Calculated properties

* trigonal Ga2AlN3 (P3m1, trigonal): HSE06@PBE calculated energy band gap 3.62 eV [measured: Ga2AlN3 (alloy, P63mc): band gap = 4.09 eV (film, photoluminescence peak)]